Calculated properties

| formula | space group | system | functional | calculated band gap [eV] | measured |
|---|---|---|---|---|---|
| Zr2CN | I41/amd | in the Ti2CN lattice | HISS | 0.00 | - |
| D022 tantalum trialuminide | I4/mmm | under +0.75% shear between [100] and [001] | r²SCAN | 0.00 | unstrained TaAl3 (I4/mmm): band gap = 0 eV (metallic, no gap) |
| SrCaAl2 | Amm2 | - | r²SCAN | 0.00 | - |
| ZnIn2Te2Se2 | C2 | - | B1WC | 1.46 | - |
| P2O2Te | I4/mmm | - | HSE06 | 0.00 | - |
| TaV3Si2C2 | P3m1 | - | r²SCAN | 0.00 | - |
| Ta3Pt4Cu | Pmmm | - | HISS | 0.00 | - |
| Cs2Ga2Bi2O | C2/m | - | HSE06 | 0.61 | - |
| shirokshinite (KNaMg2Si4O10F2) | - | uniaxial strain ε = -3% along [100] | HSEsol | 7.18 | - |
| GaAl3P2As2 | Amm2 | - | HSE06 | 1.93 | - |
| ZrAu3 | I4/mmm | - | r²SCAN | 0.00 | - |
| BaSrSeSO8 | P3m1 | - | HSE06 | 6.21 | - |
| Ti2PtCuAl2 | P-6m2 | - | HSE06 | 0.00 | - |
| L12 Mn3Pt | - | uniaxial strain ε = -1.2% along [110] | HSE06 | 0.00 | unstrained Mn3Pt (cubic L1_2, Pm-3m): band gap = 0 eV (metallic, no gap) |
| Mg2EuAs2 | P-3m1 | biaxially strained by -0.5% in the (0001) plane | PBEsol+SOC | 0.00 | - |
| Hf6PtAl2 | P-62m | biaxially strained by -1% in the (11-20) plane | HISS | 0.00 | - |